When In3Sb2 in P-3m1 is calculated with r2SCAN meta-GGA (remark: doubtful), the phonon contribution to the basal-plane electrical resistivity at 300 K is 51.81 μΩ cm, the phonon-induced electrical resistivity in the c direction at 300 K is 84.17 μΩ cm, the electron-phonon interaction constant lambda is 0.850 and the electron mean free path at 300 K is 4.064 nm.
We ran DFT (PBEsol) on AgCa<sub>2</sub>Br<sub>5</sub> in C2/c (remark: doubtful) and found that its harmonic average of the effective mass of holes over crystal directions is 0.864 m_0.
When Mo<sub>3</sub>PtSe<sub>8</sub> in R-3 is calculated with PBEsol+SOC, the magnetic moment is 0.32 Bohr magnetons per atom.
When ordered EuFe<sub>2</sub>As<sub>0.5</sub>P<sub>1.5</sub> in Amm2 is calculated with PET-OMat-S (machine-learned potential), the shear modulus (VRH average) is 56.09 GPa, the polycrystalline Young's modulus (Hill) is 137.0 GPa, the Hill-averaged Poisson ratio is 0.221, the longitudinal sound velocity v<sub>l</sub> (polycrystalline) is 4.628 km/s, the polycrystalline transverse sound velocity is 2.770 km/s and the Debye temperature derived from elastic moduli is 363.7 K.
When Hf<sub>4</sub>IrAu in P4/mmm is calculated with optB88-vdW, the DOS within ~0.4 eV of E<sub>F</sub> is 0.585 states/eV per atom.
We ran rev-vdW-DF2 on SrAgIBr<sub>5</sub> in P1 (remark: doubtful: it includes the strain energy of another functional's geometry) and found that its mixing enthalpy with respect to P-1 SrAgBr<sub>6</sub> and P-1 SrAgI<sub>6</sub> is 25.11 meV per atom.
Measurements on GaN (2H, P63mc) at ambient pressure find a band gap of 3.39 eV (direct). We ran CAM-B3LYP on GaN in R3m (under 7.5 GPa pressure) and found that its computed energy band gap is 6.45 eV.
When In<sub>3</sub>NSb<sub>2</sub> in P3m1 is calculated with r2SCAN+SOC, the E<sub>form</sub> is 0.16 eV atom⁻¹.
When CaYIr<sub>4</sub> in F-43m is calculated with r2SCAN meta-GGA, the DOS within ~0.2 eV of E<sub>F</sub> is 0.858 states/eV per atom, the ħω_p (directional average) is 3.486 eV and the directionally averaged resistivity–mean free path product is 13.39 10⁻¹⁶ Ω m².
We ran SCAN on HfAuLi<sub>2</sub> in F-43m and found that its E<sub>form</sub> is -0.35 eV atom⁻¹.
Experimentally, WB2 (P6/mmm) has a volume of 8.03 Å³/atom (diffraction). We ran HSE06 hybrid DFT on WB<sub>2</sub> in R-3m and found that its volume per atom is 9.1 A^3/atom.
When Zr2ZnN in R-3m is calculated with r2SCAN meta-GGA (remark: without LO-TO splitting), the highest optical phonon frequency at Γ is 503 cm^-1.
When AgCuCdSnSeS<sub>3</sub> in P1 ((010) biaxial strain, ε = -1.5%) is calculated with HSE06 hybrid DFT, the computed minimum direct band gap is 1.131 eV, the E<sub>strain</sub> is 2.511 meV per atom and the mean in-plane normal stress in the tension-positive convention is -1.108 GPa.
When Mg5ZnS2Te4 in P3m1 is calculated with AM05, the E<sub>form</sub> is -0.87 eV atom⁻¹.
When InAl<sub>2</sub>GaBAs<sub>5</sub> in Cm ((001) in-plane biaxial strain of +3%, no out-of-plane cell relaxation) is calculated with r2SCAN meta-GGA, the computed minimum direct band gap is 0.821 eV.
When HfPb<sub>2</sub>GeO<sub>8</sub> in Cmmm is calculated with r2SCAN meta-GGA, the computed minimum direct band gap is 0.910 eV.
We ran MACE-MPA-0 (machine-learned potential) on SrAg<sub>2</sub>Al in R3m and found that its bulk modulus is 36 GPa.
When ZrTiNb2Si2 in P4mm is calculated with vdW-DF-cx, the DOS within ~0.2 eV of E<sub>F</sub> is 0.501 states/eV per atom.
We ran HSE06 hybrid DFT on Mg<sub>4</sub>NbBiN<sub>6</sub> in Cm and found that its computed minimum direct band gap is 2.777 eV.
We ran DFT-LDA on Hf<sub>2</sub>V<sub>3</sub>Pt in R-3m (+1.5% strain along [0001], no Poisson relaxation) and found that its DOS within ~0.2 eV of E<sub>F</sub> is 0.838 states/eV per atom.
We ran DFT (PBEsol) on Y4BNS2 in P2/m and found that its bulk modulus is 108 GPa.
When VIrNi in P6<sub>3</sub>/mmc is calculated with HSE06 hybrid DFT, the bulk modulus is 296 GPa.
When ZrTi3Pd2 in Amm2 is calculated with EAM (force field), the shear modulus (VRH average) is 26.71 GPa, the polycrystalline Young's modulus (Hill) is 75.45 GPa, the maximum phonon frequency at Γ (simulation cell) is 253.5 cm^-1, the mixing enthalpy with respect to I4/mmm Zr<sub>2</sub>Pd and I4/mmm Ti<sub>2</sub>Pd is -41.31 meV per atom, the Hill-averaged Poisson ratio is 0.412 and the longitudinal sound velocity v<sub>l</sub> (polycrystalline) is 5.091 km/s.
We ran AM05 on ordered PbS<sub>0.25</sub>Se<sub>0.25</sub>Te<sub>0.5</sub> in R3m and found that its harmonic average of the effective mass of holes over crystal directions is 0.818 m_0.